Calculations on the (110) surface of SnGe (F-43m) (10.8 Å film, hydrogen-capped) with LDA yield an IP of 4.2 eV.

Calculations on a (010) slab of orthorhombic cadmium stannate (thickness t = 10.0 Å) with LDA yield an IP of 6.3 eV.

With PBE, we obtain for a (100) slab of tetragonal Si2Sn (I-4m2) (d_slab = 6.2 Å, hydrogen termination) an IP of 4.6 eV.

With HSE06@PBE, we obtain for a free-standing 2D crystal of monoclinic Bi3SbTe6 (Cm) (2-layer) an IP of 5.0 eV.

Calculations on a (010) slab of orthorhombic Si5Sn (Imm2) (d_slab = 11.9 Å, hydrogen termination) with WC yield an IP of 4.2 eV.

Calculations on a (001) slab of monoclinic zinc tungstate (P2/c) (thickness t = 7.5 Å) with PBE yield an IP of 7.6 eV.

With LAK, we obtain for a free-standing 2D crystal of rucklidgeite (Bi2PbTe4) (1-layer slab) an IP of 5.4 eV.

Calculations on a (010) slab of monoclinic Al2As2GaP (Cm) (thickness t = 6.0 Å) with MS2 yield an IP of 5.6 eV.

With PBE, we obtain for the (11-20) surface of GaAlNP (R3m) (5.3 Å film) an IP of 5.3 eV.

Calculations on a (010) slab of monoclinic AlAs2Ga4InP4 (Cm) (thickness t = 11.9 Å) with PBE yield an IP of 5.1 eV.

Calculations on a (11-20) slab of trigonal AlO3Y (P3m1) (thickness t = 6.6 Å) with LDA yield an IP of 5.0 eV.

With PBE+D3, we obtain for the (10-10) surface of wurtzite GaP (P63mc) (6.6 Å film) an IP of 5.2 eV. In experiments on GaP (F-43m), the ionisation energy is 5.86 eV.

Calculations on a (0001) slab of alpha-gallium oxide (R-3c) (thickness t = 4.5 Å) with rSCAN yield an IP of 6.6 eV.

With r2SCAN, we obtain for a (11-20) slab of rhombohedral HgSe2Zn (R3m) (thickness t = 4.1 Å) an IP of 5.9 eV.

Calculations on a (11-20) slab of rhombohedral PbSeSnTe (R3m) (thickness t = 8.8 Å) with PBEsol yield an IP of 4.6 eV.

Calculations on the (11-20) surface of ZnSiN2 (R3m) (9.2 Å film) with PBEsol+D3(BJ) yield an IP of 5.5 eV.

Calculations on the (10-10) surface of wurtzite GaN (P63mc) (5.5 Å film) with PBE yield an IP of 5.8 eV. As measured, GaN (P63mc) has an ionisation energy of 7.5 eV (p-type; sum of electron affinity and band gap).

Calculations on a (010) slab of monoclinic O2SnSr (P2_1/m) (thickness t = 8.9 Å) with HSE06@PBE yield an IP of 4.6 eV.

With LDA, we obtain for the (010) surface of LaYSc2O6 (Cm) (5.2 Å film) an IP of 4.6 eV.

Calculations on a (001) film of YN (about 15 Å thick, with Sc for the outermost Y) with LDA yield an IP of 4.6 eV.

Calculations on a (100) slab of orthorhombic SSeZn2 (Pmn2_1) (thickness t = 3.9 Å) with PBEsol yield an IP of 6.2 eV.

Calculations on a (11-20) slab of wurtzite cadmium sulfide (P6_3mc) (thickness t = 8.4 Å) with PBE0@PBE yield an IP of 7.2 eV. When CdS (P63mc) is measured, the ionisation energy is 7.26 eV (photoemission).

Calculations on a (010) slab of monoclinic Ge3SiSn2 (Cm) (d_slab = 6.3 Å, hydrogen termination) with PBEsol+D3(BJ) yield an IP of 4.6 eV.

Calculations on a (100) slab of tetragonal C5HfSi4 (I-4) (thickness t = 10.6 Å) with r2SCAN yield an IP of 5.2 eV.

Calculations on a (11-20) slab of rhombohedral AsGa2In2P3 (R3m) (thickness t = 4.1 Å) with HSE06 yield an IP of 5.9 eV.

Calculations on a (100) thin film of GeN2OSi (thickness ≈ 10 Å, indices referred to the ordered cell) with PBEsol yield an IP of 6.8 eV.

With PBEsol, we obtain for the (110) surface of Lu2Si2O7 (C2/m) (15.8 Å film) an IP of 6.6 eV.

With PBE, we obtain for a free-standing 2D crystal of AsO4P an IP of 8.6 eV.

Calculations on a free-standing 2D crystal of monoclinic Mo2STe3 (Cm) (1-layer slab) with rVV10 (remark: doubtful) yield an IP of 5.3 eV.

Calculations on a free-standing 2D crystal of monoclinic Ge2SSe (P2_1/m) (1-layer slab) with LDA yield an IP of 4.9 eV. Measurements on Ge2SSe (alloy, Pnma) find an ionisation energy of 5.6 eV (XPS).

Calculations on a free-standing 2D crystal of rhombohedral BiS3Sb (R3m) (1-layer slab) with PBE+D3 (remark: doubtful) yield an IP of 6.1 eV.

With PBE+D3, we obtain for a free-standing 2D crystal of rhombohedral antimony trisulfide (R-3m) (2-layer) an IP of 5.9 eV.